First-principles data

3R beta-CCuNS [#160] was studied in rev-vdW-DF2, where its calculated minimum direct band gap equals 2.326 eV. When CCuNS (rhombohedral beta-CCuNS, R3m) is measured, the smallest direct gap is 3.84 eV (film, UV-vis absorption).